According to DFT-r2SCAN, B2NP (space group P3m1) (remark: without LO-TO splitting) has a highest phonon wavenumber at q = 0 (without LO–TO splitting) of 970 cm⁻¹.
At the DFT (LDA) level, CrGe2 (space group I4/mmm) (on the lattice of CrSi2) (remark: without LO-TO splitting) shows a highest phonon wavenumber at q = 0 (without LO–TO splitting) of 350 cm⁻¹.
According to DFT-PBEsol, orthorhombic Cu5W (space group Cmmm, no. 65) (remark: without LO-TO splitting) has a highest phonon wavenumber at q = 0 (without LO–TO splitting) of 238 cm⁻¹.
At the DFT-r2SCAN level, Y2Ga2AlN5 (space group R-3m) (remark: without LO-TO splitting) shows a highest phonon wavenumber at q = 0 (without LO–TO splitting) of 679 cm⁻¹.
According to rVV10, trigonal ordered Hf0.2Ti0.8S0.8Se1.2 (space group P3m1, no. 156) (under uniaxial strain of -1.2% in the [1-100] direction) (remark: without LO-TO splitting) has a highest phonon wavenumber at q = 0 (without LO–TO splitting) of 340 cm⁻¹.
According to DFT-PBEsol, seifertite (SiO2) (space group Pbcn) (remark: without LO-TO splitting) has a highest phonon wavenumber at q = 0 (without LO–TO splitting) of 902 cm⁻¹. Experiment gives SiO2 (rutile (stishovite), P42/mnm) a highest zone-centre phonon of 967 cm⁻¹ (Raman scattering).
At the PET-OMat-S+D3(BJ) (machine-learned potential) level, tetragonal PtBa3O4 (space group I4/mmm, no. 139) (biaxial ε∥ = -0.5%, (001) plane) (remark: without LO-TO splitting) shows a highest phonon wavenumber at q = 0 (without LO–TO splitting) of 624 cm⁻¹.
According to DFT-PBEsol, orthorhombic ZnMg2O3 (space group Cmcm, no. 63) (remark: without LO-TO splitting) has a highest phonon wavenumber at q = 0 (without LO–TO splitting) of 541 cm⁻¹.
At the DFT-r2SCAN level, orthorhombic ordered InP0.4As0.4Sb0.2 (space group Imm2, no. 44) (remark: without LO-TO splitting) shows a highest phonon wavenumber at q = 0 (without LO–TO splitting) of 305 cm⁻¹.
According to DFT-r2SCAN, rhombohedral Ga5In2P6Sb (space group R3m, no. 160) (keeping the In2Ga5As6Sb lattice) (remark: without LO-TO splitting) has a highest phonon wavenumber at q = 0 (without LO–TO splitting) of 338 cm⁻¹.
At the DFT-r2SCAN level, orthorhombic ordered Ba0.5Sr0.5O2 (space group Cmmm, no. 65) (biaxial ε∥ = -1%, (100) plane) (remark: without LO-TO splitting) shows a highest phonon wavenumber at q = 0 (without LO–TO splitting) of 939 cm⁻¹.
At the DFT-HSE06 level, orthorhombic ordered Sn0.25Si0.75 (space group Imm2, no. 44) (remark: without LO-TO splitting) shows a highest phonon wavenumber at q = 0 (without LO–TO splitting) of 478 cm⁻¹.
According to DFT-r2SCAN, trigonal Zn3SnSe3Te (space group P3m1, no. 156) (remark: without LO-TO splitting) has a highest phonon wavenumber at q = 0 (without LO–TO splitting) of 215 cm⁻¹.
According to PET-OMat-S (machine-learned potential), orthorhombic IrGe2 (space group Pnnm, no. 58) (remark: without LO-TO splitting) has a highest phonon wavenumber at q = 0 (without LO–TO splitting) of 258 cm⁻¹.
At the DFT-PBEsol level, tetragonal ordered RbBaAs0.5Sb0.5 (space group P4mm, no. 99) (remark: without LO-TO splitting) shows a highest phonon wavenumber at q = 0 (without LO–TO splitting) of 119 cm⁻¹.
According to SevenNet-0 (machine-learned potential), Fe7Pd (space group Im-3m) (remark: without LO-TO splitting) has a highest phonon wavenumber at q = 0 (without LO–TO splitting) of 333 cm⁻¹.
According to PET-OMAD-S (machine-learned potential), Ti2AuC (space group R3m) (remark: without LO-TO splitting) has a highest phonon wavenumber at q = 0 (without LO–TO splitting) of 657 cm⁻¹.
At the DFT-PBEsol level, Zr2Pt2GaSb (space group I-42d) (+1.6% uniaxial strain along [110]) (remark: without LO-TO splitting) shows a highest phonon wavenumber at q = 0 (without LO–TO splitting) of 232 cm⁻¹.
According to DFT-PBEsol, rhombohedral ordered Cd0.6Hg0.4Se (space group R3m, no. 160) (keeping the Cd3Hg2S5 lattice) (remark: without LO-TO splitting) has a highest phonon wavenumber at q = 0 (without LO–TO splitting) of 229 cm⁻¹.
At the GFN1-xTB (tight binding) level, orthorhombic ordered PbSe0.6Te0.4 (space group Immm, no. 71) (external pressure of 1 GPa) (remark: without LO-TO splitting) shows a highest phonon wavenumber at q = 0 (without LO–TO splitting) of 186 cm⁻¹.
At the DFT-PBEsol level, trigonal ordered SnCd2Se0.5Te2.5 (space group P3m1, no. 156) (remark: without LO-TO splitting) shows a highest phonon wavenumber at q = 0 (without LO–TO splitting) of 145 cm⁻¹.
According to DFT-PBEsol, monoclinic RuKO3 (space group P21/m, no. 11) (remark: doubtful; without LO-TO splitting) has a highest phonon wavenumber at q = 0 (without LO–TO splitting) of 847 cm⁻¹.
According to rVV10, monoclinic MnRuTe4 (space group P2/m, no. 10) (remark: without LO-TO splitting) has a highest phonon wavenumber at q = 0 (without LO–TO splitting) of 219 cm⁻¹.
According to DFT-r2SCAN, Ta2O5 (space group Pmmn) (remark: without LO-TO splitting) has a highest phonon wavenumber at q = 0 (without LO–TO splitting) of 1005 cm⁻¹.